First-principles data

YNi2B2C [I4/mmm] was studied in LDA, where its bulk modulus K equals 214 GPa. Measurements on it find a bulk modulus of 180 GPa (body-centred tetragonal borocarbide, single crystal, resonant ultrasound spectroscopy).